Calculated properties

tetragonal Rb2CdF2I2 (I4/mmm) / BEEF-vdW / calculated smallest direct gap: 2.532 eV
FeCuZn6 (P4/mmm) / hybrid DFT (HSE06) (remark: not the ground state) / calculated band gap: 0.00 eV
InGa3AlSb5 (R3m), +1% biaxial strain in the (0001) plane / PET-OMat-S (machine-learned potential) / lowest optical phonon at the zone centre (negative if imaginary): 28.32 cm⁻¹
Sr2ScTaO6 (P4/mmm) / DFT-PBEsol / lowest optical phonon at the zone centre (negative if imaginary): -143.2 cm⁻¹ / mean electronic relative permittivity: 4.770 / long-wavelength refractive index (mean over directions): 2.184 / birefringence (extraordinary less ordinary index): 0.016
orthorhombic Ga5As4Sb (Imm2) / r2SCAN+D3(BJ)-ATM / volume: 23.6 Å³/atom
Mg3Nb2O8 (C2/m) / DD-RSH-CAM / calculated smallest direct gap: 7.961 eV
PdCuGa2 (P4/mmm) / DFT-PBEsol / lowest optical phonon at the zone centre (negative if imaginary): 76.14 cm⁻¹
Mg3Sc6HfTi2 (Cmmm) / DFT (r2SCAN) / volume: 22.5 Å³/atom
cubic V3SnN (vanadium tin nitride) (Pm-3m) / DFT-PBEsol (remark: without LO-TO splitting) / highest zone-center phonon: 635 cm-1
tetragonal intermetallic TiIrRuSn (I-4m2) / DFT-PBEsol / elastic constant C13: 178.6 GPa / elastic constant C33: 345.1 GPa / elastic constant C44: 100.6 GPa / Poisson's ratio (Hill average): 0.314 / longitudinal speed of sound in a polycrystal: 5.396 km/s / transverse speed of sound in a polycrystal: 2.811 km/s
orthorhombic AgCd2GaTe4 (silver cadmium gallium telluride) (Pmn21) / DFT (r2SCAN) / formation energy: -0.45 eV/atom
rhombohedral Hg7Se6Te (R3m), under 1.5 GPa / hybrid DFT (HSE06) / calculated band gap: 0.00 eV
wurtzite SiGe (P63mc), under 4 GPa / AM05 / lowest optical phonon at the zone centre (negative if imaginary): 56.23 cm⁻¹
monoclinic Cd2HgSeTe2 (Cm) / HSE12s / calculated smallest direct gap: 0.920 eV
HfSi2GeO8 (Cmm2) / DFT (r2SCAN) (remark: without LO-TO splitting) / highest zone-center phonon: 908 cm-1
CuAgGa2Se2Te2 (P1), on the lattice of CuAgAl2Se2Te2 / PET-OMat-S (machine-learned potential) (remark: without LO-TO splitting) / highest zone-center phonon: 223 cm-1
trigonal Li2ThBr6 (lithium thorium bromide) (P-31m) / HSE06+D3(BJ) / lowest optical phonon at the zone centre (negative if imaginary): 41.17 cm⁻¹
orthorhombic niobium disilicide (Cmcm), +2.4% equibiaxial strain in (001), other strain components zero / hybrid DFT (HSE06) / lowest optical phonon at the zone centre (negative if imaginary): 91.20 cm⁻¹
monoclinic intermetallic LaYRh2 (Pm) / BLYP / volume: 24.0 Å³/atom
cubic Ti3TaN (titanium tantalum nitride) (Pm-3m) / DFT (r2SCAN) / lattice constant a: 4.163 Å / density: 7.794 g/cm³ / mean distance to the nearest neighbour: 2.254 Å
Al5AsSb4 (R3m), -2.4% biaxial strain in the (0001) plane / vdW-DF2 / calculated smallest direct gap: 0.678 eV
SnCSi (Imm2), +2.4% biaxial strain in the (001) plane, other dimensions held / DFT-PBEsol / density of states within about 0.2 eV of the Fermi level: 0.211 states/eV per atom / energy relative to the unstrained cell: 14.51 meV/atom / mean in-plane stress, positive in tension: 5.418 GPa
orthorhombic Hf2V2CN2 (Imm2) / MACE-MPA-0 (machine-learned potential) / volume: 11.9 Å³/atom
MgSnTe (F-43m), on the lattice of MgPtTe / hybrid DFT (HSE06) / density of states within about 0.2 eV of the Fermi level: 0.514 states/eV per atom / mean Fermi velocity: 7.842 10⁵ m/s
cubic YRhSe (yttrium rhodium selenide) (F-43m) / SCAN+rVV10 / calculated band gap: 0.00 eV
L12 TiAl3 (Pm-3m), +1% uniaxial strain along [110] / MEAM (force field) / energy relative to the unstrained cell: 0.748 meV/atom / uniaxial stress, positive in tension: 1.440 GPa
trigonal K2Sn2PSb (P3m1) / MACE-MPA-0 (machine-learned potential) / shear modulus (Hill average): 12.81 GPa / Young's modulus (Hill average): 32.68 GPa / elastic constant C11: 45.93 GPa / elastic constant C12: 15.24 GPa / elastic constant C13: 16.17 GPa / elastic constant C33: 33.18 GPa
Y4O (Pm-3m) / DFT (r2SCAN) / formation energy: -1.15 eV/atom
rhombohedral intermetallic TaIrRuAl (R3m) / N12 / density of states within about 0.4 eV of the Fermi level: 0.884 states/eV per atom
niobium / OFR2 / volume: 17.7 Å³/atom [experimental value: volume = 17.98 Å³/atom (diffraction)]
tetragonal intermetallic Ti4CdAg (P4/mmm) / DFT-PBEsol / resistivity at 300 K: 43.9 μΩ cm
MgHf2B6 (P6/mmm) / MS-B86bl / volume: 9.8 Å³/atom